First-principles data

HgSnSe (Cmme) / r2SCAN / optical reflectivity at a wavelength of 589 nm: 54.41 % / index of refraction at 589 nm: 4.558 / index of refraction at 193 nm: 0.928 / extinction coefficient k at 193 nm: 1.607
RhPt2AlGa (Cmmm), 2 + 2 superlattice / PBEsol / atomic volume: 14.4 Å³ per atom
TiCrMn (I4mm, No. 107) / SCAN+rVV10 / E_form: 0.02 eV atom⁻¹
YLuH2ClI3 (P3m1), 2 + 2 superlattice / rVV10 / me*: 1.13 m0
NbPd (P4/nmm, No. 129) / PBEsol+SOC / density of states N(E) averaged over approximately EF ± 0.4 eV: 0.801 states/eV per atom
AISe (AgInSe2) (R-3m, No. 166) / AM05 / atomic volume: 21.8 Å³ per atom; vs measured: AgInSe2 (I-42d): volume = 27.27 Å³/atom (diffraction)
Rb2KCu3AsP (R3m) / HSE06 / computed E_gap: 2.09 eV
BaSrCu2Ge4 (Amm2, No. 38), 1 + 1 superlattice / r2SCAN / computed E_gap: 0.00 eV
CsKAu2Cl8 (C2), 1 + 1 superlattice / LAK (remark: doubtful) / me*: 8.00 m0
Ti3TlN (Pm-3m) / RPA@r2SCAN / E_form: -0.78 eV atom⁻¹
TaCoCu2 (Pmmn) / v2-sregTM / density of states N(E) averaged over approximately EF ± 0.4 eV: 0.509 states/eV per atom
BeCu2SiS4 (Amm2, No. 38) / AM05 (remark: doubtful: it includes the strain energy of another functional's geometry) / E_form: -0.51 eV atom⁻¹
ZnPbBi2 (P4/mmm) / PET-OMat-S (machine-learned potential) / E_form: 0.13 eV atom⁻¹
NbMoAs4 (P2/m, No. 10), 1 + 1 superlattice / MACE-MPA-0 (machine-learned potential) / bulk modulus B: 153 GPa
TiNbMoRu4Ag (P4mm), 2 + 2 superlattice / rSCAN / density of states N(E) averaged over approximately EF ± 0.4 eV: 0.503 states/eV per atom
rhombohedral potassium metaniobate (R3m, No. 160) / PBEsol (remark: doubtful: two programs disagree under PBEsol) / optical reflectivity at a wavelength of 589 nm: 20.19 % / index of refraction at 193 nm: 1.342 / extinction coefficient k at 193 nm: 0.283; vs measured: KNbO3 (Amm2): refractive index = 2.21 (single crystal)